Simulation summary

SbTe5 (space group P2/m), (001) plane strained biaxially by +3% by r2SCAN -> N(E) within ~0.2 eV of EF 0.450 states/eV per atom, energy difference ΔE with respect to the unstrained lattice 7.177 meV per atom, mean biaxial stress (tension positive) 1.136 GPa
V2MoO8 (space group Cmm2), -0.75% uniaxial strain along [010] by PBEsol -> energy difference ΔE with respect to the unstrained lattice 0.530 meV per atom, uniaxial normal stress (compression negative) -1.725 GPa
α-yttrium dicarbide, (001) plane strained biaxially by -2% by HSE06 -> volume per atom 13.3 Å³ per atom [measured: unstrained YC2 (I4/mmm): volume = 13.95 Å³/atom (diffraction)]
ordered Ga0.4In0.4Al0.2N (space group R-3m) by PBEsol -> E_form -0.17 eV/atom
MgScPtRh (space group F-43m) by optPBE-vdW -> bulk elastic modulus 131 GPa
CoCrN2 (space group P6_3mc), lattice fixed to that of CoMoN2 by PBEsol -> calculated E_gap 0.00 eV
CeZrPd2Sb2 (space group C2/m), uniaxially strained by +3% along [11-20] by SevenNet-l3i5 (machine-learned potential) -> volume per atom 22.3 Å³ per atom
BaSrCrTaO6 (space group F-43m), pressure: 8 GPa by AM05 (remark: not the ground state) -> maximum local spin moment 2.532 Bohr magnetons
Ge6STe5 (space group P-3m1) by optB86b-vdW (remark: doubtful: the gap is so narrow that the bands may be inverted) -> orientationally averaged effective hole mass (harmonic average) 0.028 m_0
ordered Cd0.25Zn0.75S0.5Te0.5 (space group Pm) by PBEsol -> electron effective mass 0.10 m_0
MgRuPdIn (space group F-43m) by r2SCAN+D3(BJ) -> volume per atom 15.7 Å³ per atom
silicon (Si) (space group P-62m) by HISS -> calculated E_gap 0.00 eV [measured: Si (diamond cubic, Fd-3m): band gap = 1.12 eV (300 K, absorptance spectroscopy with Tauc analysis)]
IrAuIn2 (space group Fm-3m) by PBEsol -> E_form 0.02 eV/atom
MoRh2Al (space group P4/mmm) by PBEsol -> volume per atom 13.7 Å³ per atom
YAuS2 (space group C2/m) by HSE06 -> calculated E_gap 2.76 eV
MgCuAgHfTe4 (space group I-4) by B3PW91 -> calculated E_gap 2.21 eV